First-principles data

We ran mBEEF on the (001) face of HfPtGe (Pnma, No. 62) (7.6 Å film) (remark: doubtful: it includes the strain energy of another functional's geometry) and found that its specific surface energy is 1.94 J m⁻².
When NbMn2S6 (C2/m, No. 12) is calculated with r2SCAN+D3(BJ), the magnetic moment is 0.58 μB/atom.
When TiVO4 (I-4m2, No. 119) is calculated with DFT (r2SCAN), the magnetic moment is 0.17 μB/atom.
When neutral hydrogen at an interstitial site (H(i)) in Hf6CN (P-31c, No. 163) (32-atom cell, from the pure elements) is calculated with DFT (r2SCAN), the energy of formation is -0.72 eV.
When A15 Nb3Sb is calculated with DFT (r2SCAN), the mean atomic volume is 18.4 Å³/atom. In experiments on it, the volume is 18.19 Å³/atom (diffraction).
When a neutral bromine vacancy (V(Br)) (site 1 of 2) in Cs2NbSBr5 (I4mm, No. 107) (36-atom cell) is calculated with PBEsol+DMFT, the largest persistent d-electron local moment in the paramagnet is 0.979 Bohr magnetons and the maximum short-time (τ = 0) d-shell moment is 1.775 Bohr magnetons.
We ran hybrid DFT (HSE06) on the neutral magnesium self-interstitial (Mg(i)) in BaMgGe (P213, No. 198) (24-atom cell) and found that its calculated widest band gap in the vicinity of the Fermi level is 0.356 eV and its calculated E_gap (HOMO-LUMO) is 0.000 eV.
When strontium at the barium position (Sr(Ba)) in monoclinic Ba2BiTaO6 (1 in 8) is calculated with SCAN (remark: doubtful: it includes the strain energy of another functional's geometry), the substitutional energy is 0.05 eV.
When Si substituting for P in CaAuP (P63/mmc) (1 in 8) is calculated with hybrid DFT (HSE06), the calculated E_gap (HOMO-LUMO) is 0.000 eV.
We ran DFT (PBEsol) on MgPd3P (P21/m, No. 11) and found that its mean atomic volume is 15.3 Å³/atom.
We ran BEEF-vdW on copper at the nickel position (Cu(Ni)) in BaNiGa2 (Cmcm, No. 63) (1 in 8) and found that its electronic DOS in a window of about ±0.4 eV centered on the Fermi energy is 0.566 states/eV per atom.
When GeI2 (R-3m, No. 166) is calculated with rVV10, the conduction-band effective mass is 0.28 m0.
We ran r2SCAN+D3(BJ) on phosphorus at the tellurium position (P(Te)) in InGaSTe (P-6m2, No. 187) (1 in 8) and found that its substitutional energy is 0.83 eV.
We ran hybrid DFT (HSE06) on the (001) face of Au3Cu2 (C2/m, No. 12) (13.4 Å film) and found that its WF is 4.76 eV.
When RbKMgH4 (I4mm, No. 107) is calculated with hybrid DFT (HSE06), the E_f is -0.27 eV per atom.
When the (100) face of IrPdGe2 (Pmn21, No. 31) (7.3 Å film) is calculated with hybrid DFT (HSE06), the electronic DOS in a window of about ±0.2 eV centered on the Fermi energy is 0.358 states/eV per atom.
We ran MACE-MPA-0 (machine-learned potential) on MgCd3HgO5 (Cm) (remark: doubtful: the cell and its end members may not have kept one structure) and found that its enthalpy of mixing ΔH_mix from the I4/m end members MgCd4O5 and MgHg4O5 is 13.80 meV per atom.
When the (100) face of Ba2Sc2Sb2P (I4/mmm, No. 139) (12.3 Å film) is calculated with HSEsol, the calculated bandgap is 0.00 eV.
We ran BLYP on Ru substituting for W (4-fold site) in La2W3O12 (C2/c) (1 in 6) and found that its net magnetic moment of the simulation cell (spin only) is 2 Bohr magnetons and its max. atomic spin moment m_s is 0.993 Bohr magnetons.
When strontium at the indium position (Sr(In)) in corundum-type In2O3 (1 in 16) is calculated with DFT (PBEsol), the net magnetic moment of the simulation cell (spin only) is 1 Bohr magnetons and the max. atomic spin moment m_s is 0.111 Bohr magnetons.
We ran r2SCAN+D3(BJ) on Sn4SSe7 (Cm) and found that its mean atomic volume is 25.9 Å³/atom.
We ran WC on AlB2-type BaGa2 (P6/mmm) and found that its mean atomic volume is 28.2 Å³/atom.
When the (101) face of Ba4CaF10 (I4/m, No. 87) (10.2 Å film) is calculated with HISS+SOC, the ionization potential (IP) is 9.22 eV.
When sulfur at the boron position (S(B)) in BaIrRhB2 (I-4m2, No. 119) (1 in 10) is calculated with PET-MAD-S 1.6 (machine-learned potential), the substitutional energy is -0.74 eV.